First-principles data

Task: estimate the PET-MAD-S 1.6 (machine-learned potential) result for Ag₆Si₂O₇ (P2/c, no. 13) ([010] axis strained uniaxially by -1.5%).
Answer: V/N 13.3 Å3/atom
In experiments on unstrained Ag6Si2O7 (P2/c), the volume is 13.57 Å³/atom (diffraction).

Q: What does HSE06 hybrid DFT give for CsCdBiBr6 (P312)?
A: The V/N is 42.5 Å3/atom.

Task: estimate the DFT (PBEsol) result for Al₇Ni₃Pt₂Co₂ (P4/mmm, no. 123).
Answer: V/N 12.3 Å3/atom

Task: estimate the r2SCAN meta-GGA result for GaIn₅P₆ (P3m1, no. 156) ((0001) biaxial strain, ε = +2%).
Answer: V/N 25.6 Å3/atom

Q: What does rVV10 give for dry ice (CO₂)?
A: The V/N is 13.9 Å3/atom.
Measurements on it find a volume of 14.82 Å³/atom (150 K, diffraction).

Task: estimate the SevenNet-0 (machine-learned potential) result for Sr2Bi2O7 (Imma).
Answer: V/N 15.8 Å3/atom

Task: estimate the SCAN result for IrNb (P4/mmm, no. 123).
Answer: V/N 15.5 Å3/atom
In experiments on IrNb (P4/mmm), the volume is 15.68 Å³/atom (diffraction).

Task: estimate the r2SCAN meta-GGA result for V₂La₂Si₃ (C2/m, no. 12).
Answer: V/N 22.7 Å3/atom